Computed values

| Formula | Symmetry | System | Theory | Remark | Result | experimental value |
|---|---|---|---|---|---|---|
| FePd₂Cu | P4/mmm, No. 123 | +1.5% uniaxial strain along [001] | rev-vdW-DF2 | - | near-Fermi-level density of states (DOS, window half-width ≈ 0.2 eV) 0.691 states/eV per atom; average Fermi velocity 4.411 10⁵ m/s; near-EF spin polarization -50.88 %; largest single-site spin moment (m_max) 2.943 Bohr magnetons; E_strain 0.642 meV/atom; axial stress under uniaxial loading (tensile positive) 1.262 GPa | - |
| La₂AlCd | P4/mmm, No. 123 | on the lattice of La2InCd | r2SCAN+D4 | - | near-Fermi-level density of states (DOS, window half-width ≈ 0.2 eV) 0.690 states/eV per atom; average Fermi velocity 3.066 10⁵ m/s | - |
| ordered Hf₁.₅Ti₀.₅Pd | P4mm, No. 99 | -2.4% biaxial strain in the (001) plane | HSE12s | - | near-Fermi-level density of states (DOS, window half-width ≈ 0.2 eV) 0.626 states/eV per atom; mean biaxial stress (tension positive) -3.992 GPa | - |
| HfIr₂Cu | I4/mmm, No. 139 | on the lattice of TaIr2Cu | TM | - | near-Fermi-level density of states (DOS, window half-width ≈ 0.2 eV) 0.718 states/eV per atom; average Fermi velocity 3.927 10⁵ m/s | - |
| Ca₂Pd₃Ge | R-3m, No. 166 | - | DFT (LDA) | - | near-Fermi-level density of states (DOS, window half-width ≈ 0.2 eV) 0.364 states/eV per atom | - |
| ordered Ba₀.₇₅Sr₀.₂₅ | I4/mmm, No. 139 | - | rMS-RPBEl | - | near-Fermi-level density of states (DOS, window half-width ≈ 0.2 eV) 1.746 states/eV per atom; average Fermi velocity 1.998 10⁵ m/s | - |
| ZrHf3Al2C2 | P3m1 | - | vdW-DF2 | - | near-Fermi-level density of states (DOS, window half-width ≈ 0.2 eV) 0.340 states/eV per atom | - |
| Sn₃Si₆C | Imm2, No. 44 | +3% biaxial strain in the (001) plane, other dimensions held | AM05 | - | near-Fermi-level density of states (DOS, window half-width ≈ 0.2 eV) 0.147 states/eV per atom | - |
| CaNbP2 | R-3m | - | DFT-HSE06 | - | near-Fermi-level density of states (DOS, window half-width ≈ 0.2 eV) 0.486 states/eV per atom; average Fermi velocity 4.581 10⁵ m/s | - |
| MgHf₂Rh | P4mm, No. 99 | at 6 GPa | LDA (VWN) | - | near-Fermi-level density of states (DOS, window half-width ≈ 0.2 eV) 0.442 states/eV per atom; average Fermi velocity 4.248 10⁵ m/s | - |
| VCo₂Al | Fm-3m, No. 225 | - | SCAN+rVV10 | - | near-Fermi-level density of states (DOS, window half-width ≈ 0.2 eV) 0.284 states/eV per atom; average Fermi velocity 3.563 10⁵ m/s; near-EF spin polarization 97.39 %; largest single-site spin moment (m_max) 1.111 Bohr magnetons | ordered moment = 0.92 μB (for Co) |
| ordered Sn₀.₂Ge₀.₈ | R3m, No. 160 | at 1.5 GPa | BLYP | - | near-Fermi-level density of states (DOS, window half-width ≈ 0.2 eV) 0.080 states/eV per atom | - |
| Hf₃NbC₂Si₂ | P3m1, No. 156 | - | LDA (VWN) | - | near-Fermi-level density of states (DOS, window half-width ≈ 0.2 eV) 0.466 states/eV per atom | - |
| NbIrCo₂ | P4/mmm, No. 123 | +1.6% biaxial strain in the (110) plane, other dimensions held | N12 | - | near-Fermi-level density of states (DOS, window half-width ≈ 0.2 eV) 0.871 states/eV per atom; average Fermi velocity 3.039 10⁵ m/s; Drude plasma energy ħω_p averaged over directions 4.593 eV; mean ρ0 × λ over crystal directions 9.819 10⁻¹⁶ Ω m²; E_strain 11.19 meV/atom; mean biaxial stress (tension positive) 9.396 GPa | - |
| Hf₄NiSi | I422, No. 97 | - | N12-SX | - | near-Fermi-level density of states (DOS, window half-width ≈ 0.2 eV) 0.671 states/eV per atom | - |
| RhAsTe | Pmn21 | - | r2SCAN-L | - | near-Fermi-level density of states (DOS, window half-width ≈ 0.2 eV) 0.117 states/eV per atom | - |
| Sn₂As₂Te₅ | Cm, No. 8 | - | DFT-HSE06 | doubtful | near-Fermi-level density of states (DOS, window half-width ≈ 0.2 eV) 0.141 states/eV per atom | - |
| NbMoGe₂ | Imm2, No. 44 | - | DFT (LDA) | - | near-Fermi-level density of states (DOS, window half-width ≈ 0.2 eV) 0.665 states/eV per atom; average Fermi velocity 2.973 10⁵ m/s | - |
| Li₂CrO₂ | P-3m1, No. 164 | - | DFT-PBEsol | not the ground state | near-Fermi-level density of states (DOS, window half-width ≈ 0.2 eV) 0.386 states/eV per atom; near-EF spin polarization 75.80 %; largest single-site spin moment (m_max) 2.474 Bohr magnetons | - |
| ZrNbCO | P4/mmm, No. 123 | on the lattice of ZrNbCN | DFT-HSE06 | - | near-Fermi-level density of states (DOS, window half-width ≈ 0.2 eV) 0.314 states/eV per atom; average Fermi velocity 9.071 10⁵ m/s | - |
| Mg₂Sc₂Cu₃Zn | P-4m2, No. 115 | - | SG4 | - | near-Fermi-level density of states (DOS, window half-width ≈ 0.2 eV) 0.633 states/eV per atom | - |
| LaCu₂AsP | I4mm, No. 107 | on the lattice of LaRu2AsP | WC | - | near-Fermi-level density of states (DOS, window half-width ≈ 0.2 eV) 0.361 states/eV per atom | - |
| Ti5Ga | Cmmm | +1% uniaxial strain along [001] | DFT (LDA) | - | near-Fermi-level density of states (DOS, window half-width ≈ 0.2 eV) 1.324 states/eV per atom | - |
| Ga₂AlNSb₂ | Imm2, No. 44 | - | mBEEF | - | near-Fermi-level density of states (DOS, window half-width ≈ 0.2 eV) 0.110 states/eV per atom | - |
| Ti₄AlC₂Se | P-6m2, No. 187 | on the lattice of Ti4GaC2Se | DFT-HSE06 | - | near-Fermi-level density of states (DOS, window half-width ≈ 0.2 eV) 0.178 states/eV per atom | - |
| CdSnTe₂ | R-3m, No. 166 | on the lattice of PbSnTe2 | DFT-r2SCAN | - | near-Fermi-level density of states (DOS, window half-width ≈ 0.2 eV) 0.119 states/eV per atom | - |
| Heusler MnIr2Al | Fm-3m | - | DFT (LDA) | - | near-Fermi-level density of states (DOS, window half-width ≈ 0.2 eV) 0.615 states/eV per atom; average Fermi velocity 2.457 10⁵ m/s; near-EF spin polarization 97.35 %; largest single-site spin moment (m_max) 3.259 Bohr magnetons | - |
| CaAgO₂ | P4/mmm, No. 123 | on the lattice of SrAgO2 | OFR2 | - | near-Fermi-level density of states (DOS, window half-width ≈ 0.2 eV) 0.155 states/eV per atom; average Fermi velocity 8.278 10⁵ m/s | - |
| ZrVAs | I4/mmm, No. 139 | - | DFT-HSE06 | - | near-Fermi-level density of states (DOS, window half-width ≈ 0.2 eV) 0.398 states/eV per atom | - |
| Ge₃STe₅ | P3m1, No. 156 | on the lattice of Zr3STe5 | rVV10 | - | near-Fermi-level density of states (DOS, window half-width ≈ 0.2 eV) 0.798 states/eV per atom | - |
| TiPtGe | P-62m, No. 189 | - | HSE12+SOC | - | near-Fermi-level density of states (DOS, window half-width ≈ 0.2 eV) 0.306 states/eV per atom | - |
| In₇Sn₂ | P-31m, No. 162 | - | DFT-PBEsol | doubtful | near-Fermi-level density of states (DOS, window half-width ≈ 0.2 eV) 0.452 states/eV per atom | - |